S4SnTe (C2/m); r²SCAN+D3(BJ); volume 24 Å³ per atom
La2IrRu2Ni (C2/m); N12; volume 18 Å³ per atom
In8Sn3 (C2/m); MACE-MPA-0 (machine-learned potential) (remark: doubtful: it relaxed to a cell whose proportions differ from the given one's by over 8%); volume 27 Å³ per atom
V-Pd-Cu compound VPd2Cu (P4/mmm); SevenNet-0 (machine-learned potential); volume 14 Å³ per atom
D022 Al3Ta; GGA-PBEsol; volume 16 Å³ per atom [experiment: volume 15.75 Å³/atom (293 K, diffraction)]
Ti6N (P-31m); BEEF-vdW; volume 15 Å³ per atom
lutetium scandium iridium oxide LuSc5IrO12 (P1); GGA-PBEsol; volume 11 Å³ per atom
Sc3Cu2Al (P4/mmm); r2SCAN meta-GGA; volume 18 Å³ per atom